Calculated properties

- Pb2CdS3 [Immm, orthorhombic], +3% equibiaxial strain in (001): hybrid DFT (HSE06) (remark: without LO-TO splitting) highest-frequency Γ mode without LO–TO splitting 229 cm⁻¹
- TiAlC2 [P4/mmm, tetragonal]: PET-OMat-S (machine-learned potential) (remark: without LO-TO splitting) highest-frequency Γ mode without LO–TO splitting 626 cm⁻¹
- BaIr2Cu [Cm, monoclinic]: SevenNet-l3i5 (machine-learned potential) cell volume per atom 22.4 Å³/atom
- laitakarite (Bi4Se3), -1.5% axial strain in the [1-100] direction: MACE-MPA-0+D3(BJ) (machine-learned potential) frequency of the lowest Γ-point optical mode (negative values denote imaginary frequencies) 34.24 cm⁻¹
- wurtzite CdTe [P63mc]: hybrid DFT (HSE06) calculated bandgap energy 1.54 eV; vs experimental value: CdTe (wurtzite, P63mc): band gap 1.53 eV (nanostructure, micro-photoluminescence)
- RbGaAsH [P3m1, trigonal]: optPBE-vdW electron band mass 0.06 m0
- MnAg2AuS4 [I-42m]: DFT (PBEsol) magnetization M 0.24 μB per atom
- Li2HfP2 [P-3m1, trigonal]: HSE03 (remark: without LO-TO splitting) highest-frequency Γ mode without LO–TO splitting 431 cm⁻¹